Computed values

| Crystal | Symmetry | Functional | R2SCAN gap with the coupling [eV] | measured |
|---|---|---|---|---|
| orthorhombic K₂N₂SO₅ | Pnma | r2SCAN+SOC | 3.53 | - |
| tetragonal NaBaClF₂ | P4mm | r2SCAN+SOC | 6.19 | - |
| monoclinic C₉H₁₅NO | P2₁ | r2SCAN+SOC | 5.22 | - |
| Na4CrO5 | I4 | r2SCAN+SOC | 1.36 | - |
| orthorhombic germanium monoselenide | Pmmn | r2SCAN+SOC | 0.24 | GeSe (Pnma): band gap 1.08 eV (indirect) |
| Hg2Pt3O8 | R-3m | r2SCAN+SOC | 0.99 | - |
| Cs3RbTe2 | P-4m2 | r2SCAN+SOC | 2.05 | - |
| Cs2As2O5 | P1 | r2SCAN+SOC | 4.41 | - |
| triclinic LiPdO₂ | P1̄ | r2SCAN+SOC | 0.26 | - |
| rhombohedral LuScN₂ | R3̄m | r2SCAN+SOC | 0.17 | - |
| triclinic C₉H₉FN₂O | P1̄ | r2SCAN+SOC | 3.06 | - |
| orthorhombic CsKSnO₃ | Cmcm | r2SCAN+SOC | 2.82 | - |
| orthorhombic YRhO₃ | Cmcm | r2SCAN+SOC | 1.37 | - |
| orthorhombic Ba₅(BO₃)₃F | Pnma | r2SCAN+SOC | 4.63 | optical gap 5.3 eV (orthorhombic, Sr5(BO3)3F type, single crystal, 300 K, optical absorption) |
| monoclinic C₁₂H₁₉NO₂ | Cc | r2SCAN+SOC | 5.28 | - |
| monoclinic TlBiO₂ | C2/c | r2SCAN+SOC | 1.33 | - |